We ran r2SCAN on η-MgZn2 and found that its shear modulus is 43 GPa and its Young's modulus is 109 GPa. Experiment gives it a shear modulus of 32.6 GPa (single crystal, Hill average of measured single-crystal elastic constants) and a Young's modulus of 68.65 GPa (hexagonal Laves, polycrystal).

When YRhB2O6 in C2/c is calculated with r2SCAN, the shear modulus is 116 GPa and the Young's modulus is 295 GPa.

We ran r²SCAN+rVV10 on CuAu3Ga3AlTe8 in P2 and found that its shear modulus is 16 GPa and its Young's modulus is 40 GPa.

We ran r²SCAN+rVV10 on ZnSiAs2 in Pmc21 and found that its shear modulus is 47 GPa and its Young's modulus is 117 GPa.

We ran r2SCAN on Zr2MoTc3 in Cmcm and found that its shear modulus is 41.8 GPa and its Young's modulus is 118 GPa.

When AgAlSe2 in P212121 is calculated with r2SCAN, the shear modulus is 17 GPa and the Young's modulus is 46 GPa.

We ran r2SCAN on CoSc3O6 in R-3 and found that its shear modulus is 87 GPa and its Young's modulus is 226 GPa.

We ran r²SCAN+rVV10 on KPtBi in P-6m2 and found that its shear modulus is 11 GPa and its Young's modulus is 30 GPa.